{"formula": "spinel Ni3S4", "measured": "volume 16.05 Å³/atom (diffraction)", "xc": "r²SCAN", "volume [Å³ per atom]": 15}
{"formula": "ordered ScSe0.75S0.25", "sg": "Cmmm", "xc": "r2SCAN+rVV10", "volume [Å³ per atom]": 20}
{"formula": "CaRu2As2", "sg": "I4/mmm", "xc": "r2SCAN+rVV10", "volume [Å³ per atom]": 18}
{"formula": "ZrNiIr", "sg": "Imma", "xc": "r²SCAN", "volume [Å³ per atom]": 15}
{"formula": "Hf2Sn", "sg": "P63/mmc", "xc": "r2SCAN+rVV10", "volume [Å³ per atom]": 21}
{"formula": "Ag2BeGeO4", "sg": "Pc", "xc": "r²SCAN", "volume [Å³ per atom]": 12}
{"formula": "V3CAs", "sg": "Cmcm", "measured": "volume 12.21 Å³/atom (diffraction)", "xc": "GGA-PBEsol", "volume [Å³ per atom]": 12}
{"formula": "Sr3CeS7", "sg": "Imm2", "xc": "r2SCAN+rVV10", "volume [Å³ per atom]": 25}